First-principles data

compound & symmetry & system & lab value & method & remark & result \\
\hline
trigonal hafnium zirconium tin sulfide HfZrSnS$_{6}$ & P3m1, No. 156 & 6 GPa & - & r²SCAN & - & average DOS within approximately ±0.2 eV of the Fermi level 0.412 states/eV per atom \\
tetragonal Pb$_{2}$FeTaO$_{6}$ (lead ferrotantalate) & P4/mmm, No. 123 & - & Pb2FeTaO6 (alloy, R3m): ordered moment = 3.08 μB (for Fe, 10 K, neutron powder diffraction) & GGA-PBEsol & - & average DOS within approximately ±0.2 eV of the Fermi level 0.308 states/eV per atom; spin polarisation in the vicinity of the Fermi level -49.00 %; largest local magnetic moment (spin contribution) 3.122 Bohr magnetons \\
orthorhombic Pd-In-Al compound Pd$_{2}$InAl$_{3}$ & Fmm2, No. 42 & - & - & WC & - & average DOS within approximately ±0.2 eV of the Fermi level 0.406 states/eV per atom \\
cubic praseodymium vanadium oxide PrVO$_{3}$ & Pm$\bar{3}$m, No. 221 & - & PrVO3 (P21/c): ordered moment = 1.62 μB (single crystal, for Pr, 10 K, single-crystal neutron diffraction) & PBEsol+U & doubtful: the cell isn't fully relaxed & average DOS within approximately ±0.2 eV of the Fermi level 1.528 states/eV per atom; spin polarisation in the vicinity of the Fermi level 75.39 %; largest local magnetic moment (spin contribution) 2.144 Bohr magnetons \\